compound  symmetry  case  theory  result  experiment
GeBiSbS4  R3m  +1% biaxial strain in the (0001) plane  rev-vdW-DF2  lattice constant a 3.951 Å; lattice constant c 37.31 Å; density 5.250 g/cm³; mean distance to the nearest neighbour 2.702 Å; shortest distance from Bi to its first shell of neighbours 2.759 Å; longest distance from Bi to its first shell of neighbours 2.930 Å  -
CdZn<sub>2</sub>O<sub>3</sub>  P3m1, no. 156  -  DFT (PBEsol)  lattice constant a 3.309 Å; lattice constant c 16.68 Å; density 6.116 g/cm³; mean distance to the nearest neighbour 2.011 Å  -
beta-MnB  -  +3% (001) biaxial strain  DFT (PBEsol)  lattice constant a 5.522 Å; lattice constant b 3.052 Å; lattice constant c 4.003 Å; density 6.475 g/cm³; mean distance to the nearest neighbour 1.984 Å; shortest distance from Mn to its first shell of neighbours 2.138 Å  MnB (Pnma): a = 5.539, b = 2.962, c = 4.127 Å (single crystal, 295 K, single-crystal X-ray diffraction, on the paper's own axes); unstrained MnB (Pnma): density 6.2 g/cm³ (288 K)
Ta<sub>7</sub>WC<sub>6</sub>Si<sub>2</sub>  Cm, no. 8  under uniaxial strain of -1.6% in the [001] direction  DFT (PBE)  lattice constant a 9.801 Å; lattice constant b 4.462 Å; lattice constant c 10.19 Å; density 12.91 g/cm³; mean distance to the nearest neighbour 2.144 Å; shortest distance from Si to its first shell of neighbours 2.114 Å  -
In4TeSe2S  P3m1  -  PBE+D3(BJ)  lattice constant a 4.070 Å; lattice constant c 16.78 Å; density 5.360 g/cm³; mean distance to the nearest neighbour 2.680 Å  -
WReO<sub>6</sub>  P4cc, no. 103  P = 2.5 GPa  DFT (PBEsol)  lattice constant a 5.338 Å; lattice constant c 7.551 Å; density 7.192 g/cm³; mean distance to the nearest neighbour 1.878 Å; mean distance from the Re site to its 5 nearest neighbours 1.875 Å  -
Fe4AsPCl2  P4mm  spins ferromagnetic  PBE+D3(BJ)  lattice constant a 3.437 Å; lattice constant c 23.06 Å; density 4.879 g/cm³; mean distance to the nearest neighbour 2.361 Å  -
Cs2CuNbSe4  Fddd  -  DFT (PBEsol)  lattice constant a 5.720 Å; lattice constant b 14.46 Å; lattice constant c 25.17 Å; density 4.712 g/cm³; mean distance to the nearest neighbour 2.720 Å; shortest distance from Se to its first shell of neighbours 2.409 Å  a = 5.804, b = 14.486, c = 25.418 Å (293 K, X-ray diffraction, on the paper's own axes)
YAlSe<sub>3</sub>  R32, no. 155  -  DFT (PBEsol)  lattice constant a 6.792 Å; lattice constant c 18.16 Å; density 4.846 g/cm³; mean distance to the nearest neighbour 2.625 Å; shortest distance from Al to its first shell of neighbours 2.587 Å; longest distance from Al to its first shell of neighbours 2.605 Å  -
Sr<sub>2</sub>MnCoO<sub>6</sub>  P4/mmm, no. 123  -  DFT (PBEsol)  lattice constant a 5.388 Å; lattice constant c 3.724 Å; density 5.915 g/cm³; mean distance to the nearest neighbour 2.033 Å; shortest distance from Co to its first shell of neighbours 1.862 Å; longest distance from Co to its first shell of neighbours 1.921 Å  -
Cs2PtCl3I3  No. 160  -  DFT (PBE)  lattice constant a 8.036 Å; lattice constant c 19.37 Å; density 4.358 g/cm³; mean distance to the nearest neighbour 2.813 Å  -
Mg<sub>6</sub>SiSnGe  Imm2, no. 44  +0.8% (010) biaxial strain  DFT (PBE)  lattice constant a 4.661 Å; lattice constant b 6.508 Å; lattice constant c 13.93 Å; density 2.872 g/cm³; mean distance to the nearest neighbour 2.796 Å; shortest distance from Ge to its first shell of neighbours 2.798 Å  -
GeSi<sub>3</sub>C<sub>3</sub>Sn  Pm, no. 6  under uniaxial strain of -0.75% in the [001] direction  r2SCAN meta-GGA  lattice constant a 5.924 Å; lattice constant b 3.375 Å; lattice constant c 11.16 Å; density 4.637 g/cm³; mean distance to the nearest neighbour 1.978 Å; shortest distance from Si to its first shell of neighbours 1.863 Å  -
KCr<sub>3</sub>NbO<sub>9</sub>  Pmn2<sub>1</sub>, no. 31  -  PBE+U  lattice constant a 3.918 Å; lattice constant b 6.231 Å; lattice constant c 14.79 Å  -
Sr<sub>2</sub>MnO<sub>3</sub>F  P4/nmm, no. 129  -  PBE+U  lattice constant a 3.853 Å; lattice constant c 13.58 Å  -
Ni<sub>5</sub>Pd<sub>3</sub>  I4/mmm, no. 139  +1% (001) biaxial strain  DFT (PBE)  lattice constant a 5.351 Å; lattice constant c 7.167 Å; density 9.916 g/cm³; mean distance to the nearest neighbour 2.606 Å; shortest distance from Pd to its first shell of neighbours 2.606 Å; longest distance from Pd to its first shell of neighbours 2.676 Å  -
ordered W<sub>0.5</sub>Mo<sub>0.5</sub>SSe  P3m1, no. 156  -  PBE+D3(BJ)  lattice constant a 3.213 Å; lattice constant c 12.44 Å; density 7.497 g/cm³; mean distance to the nearest neighbour 2.448 Å  -
InI  Cmcm, no. 63  P = 6 GPa  r2SCAN meta-GGA  lattice constant a 4.633 Å; lattice constant b 12.00 Å; lattice constant c 4.418 Å; density 6.534 g/cm³; mean distance to the nearest neighbour 3.114 Å; shortest distance from I to its first shell of neighbours 3.114 Å  InI (Cmcm): a = 4.763, b = 12.781, c = 4.909 Å (diffraction, on the paper's own axes); InI (Cmcm) at ambient pressure: density 5.32 g/cm³
FePdNi<sub>2</sub>  Pmm2, no. 25  -  DFT (PBEsol)  lattice constant a 3.604 Å; lattice constant b 3.629 Å; lattice constant c 7.207 Å; density 9.853 g/cm³; mean distance to the nearest neighbour 2.497 Å; shortest distance from Ni to its first shell of neighbours 2.444 Å  -
Mg<sub>6</sub>CuSn  Amm2, no. 38  +3% (001) biaxial strain  DFT (PBE)  lattice constant a 5.110 Å; lattice constant b 6.360 Å; lattice constant c 10.72 Å; density 3.129 g/cm³; mean distance to the nearest neighbour 2.969 Å; shortest distance from Cu to its first shell of neighbours 2.832 Å  -
LiBiHf<sub>2</sub>O<sub>6</sub>  I-42m, no. 121  P = 4 GPa  DFT (PBEsol)  lattice constant a 5.544 Å; lattice constant c 8.128 Å; density 8.891 g/cm³; mean distance to the nearest neighbour 2.122 Å; shortest distance from Bi to its first shell of neighbours 2.388 Å; longest distance from Bi to its first shell of neighbours 2.388 Å  -
Fe2Pt3Ni3  P-4m2  -2% biaxial strain in the (001) plane  DFT (PBEsol)  lattice constant a 3.603 Å; lattice constant c 7.610 Å; density 14.67 g/cm³; mean distance to the nearest neighbour 2.548 Å; shortest distance from Pt to its first shell of neighbours 2.548 Å; longest distance from Pt to its first shell of neighbours 2.686 Å  -
Ti2Fe2Hf2Ge5  Ibam  -  DFT (PBE)  lattice constant a 8.058 Å; lattice constant b 16.58 Å; lattice constant c 5.176 Å  -
Ga4SeS3  -  sheet, +1.6% uniaxial strain in its plane, at right angles to a shortest lattice vector  r2SCAN meta-GGA  lattice constant a 3.632 Å; lattice constant b 6.405 Å; mean distance to the nearest neighbour 2.359 Å; height between the outermost atoms 4.679 Å; shortest distance from S to its first shell of neighbours 2.341 Å; longest distance from S to its first shell of neighbours 2.367 Å  -
ordered CsGeCl<sub>1.5</sub>Br<sub>1.5</sub>  Cm, no. 8  -  DFT-LDA  lattice constant a 7.492 Å; lattice constant b 7.481 Å; lattice constant c 10.55 Å; density 4.253 g/cm³; mean distance to the nearest neighbour 2.750 Å; β of the conventional cell 90.02 °  -
β-quartz SiO<sub>2</sub>  -  +1.6% (11-20) biaxial strain  DFT (PBE)  lattice constant a 5.148 Å; lattice constant c 5.677 Å; density 2.335 g/cm³; mean distance to the nearest neighbour 1.629 Å; shortest distance from Si to its first shell of neighbours 1.626 Å; longest distance from Si to its first shell of neighbours 1.632 Å  unstrained SiO2 (high quartz (hexagonal), P6222): a = 5.01, c = 5.47 Å (high-temperature form); unstrained SiO2 (β-quartz, P6222): density 2.53 g/cm³
TiGe<sub>2</sub>O<sub>6</sub>  C2, no. 5  under uniaxial strain of -1.5% in the [001] direction  DFT (PBEsol)  lattice constant a 9.569 Å; lattice constant b 4.993 Å; lattice constant c 5.693 Å; density 3.532 g/cm³; mean distance to the nearest neighbour 1.753 Å; shortest distance from Ge to its first shell of neighbours 1.740 Å  -
ordered NbW<sub>0.5</sub>Mo<sub>0.5</sub>S<sub>4</sub>  Cm, no. 8  -  PBE+D3(BJ)  lattice constant a 24.45 Å; lattice constant b 3.232 Å; lattice constant c 5.602 Å; density 5.562 g/cm³; mean distance to the nearest neighbour 2.417 Å; β of the conventional cell 103.1 °  -
HfCoNi<sub>2</sub>Si<sub>4</sub>  Pm, no. 6  -  DFT (PBEsol)  lattice constant a 5.251 Å; lattice constant b 3.658 Å; lattice constant c 5.469 Å; density 7.550 g/cm³; mean distance to the nearest neighbour 2.319 Å; β of the conventional cell 102.0 °  -
Ni<sub>2</sub>AuAg  C2/m, no. 12  nonmagnetic calculation  DFT (PBE)  lattice constant a 8.833 Å; lattice constant b 2.767 Å; lattice constant c 4.817 Å; density 12.10 g/cm³; mean distance to the nearest neighbour 2.686 Å  -
WMo2ReS8  Cm  -1.5% uniaxial strain along [010]  r2SCAN+D3(BJ)  lattice constant a 25.34 Å; lattice constant b 3.116 Å; lattice constant c 5.522 Å; density 6.388 g/cm³; mean distance to the nearest neighbour 2.388 Å; shortest distance from Re to its first shell of neighbours 2.366 Å  -
Ge<sub>2</sub>Si  I-4m2, no. 119  -1% (110) biaxial strain  r2SCAN meta-GGA  lattice constant a 3.948 Å; lattice constant c 16.55 Å; density 4.464 g/cm³; mean distance to the nearest neighbour 2.401 Å; shortest distance from Ge to its first shell of neighbours 2.394 Å; longest distance from Ge to its first shell of neighbours 2.432 Å  -